{"compound": "InGaN2", "space_group": "P3m1", "system": "+2.4% biaxial strain in the (0001) plane", "method": "GFN1-xTB (tight binding)", "energy relative to the unstrained cell [meV/atom]": 8.159, "mean in-plane stress, positive in tension [GPa]": 3.555}
{"compound": "ZnTi3", "space_group": "Pmm2", "method": "DFT-PBEsol", "volume [Å³ per atom]": 16}
{"compound": "Al4Ga4N7As", "space_group": "Pm", "method": "PBE+D3", "density of states within about 0.4 eV of the Fermi level [states/eV per atom]": 0.053}
{"compound": "B1 ZnO", "method": "rigid-ion Morse (force field)", "volume [Å³ per atom]": 9, "measured": "ZnO (P63mc): volume 11.90 Å³/atom (298 K, diffraction)"}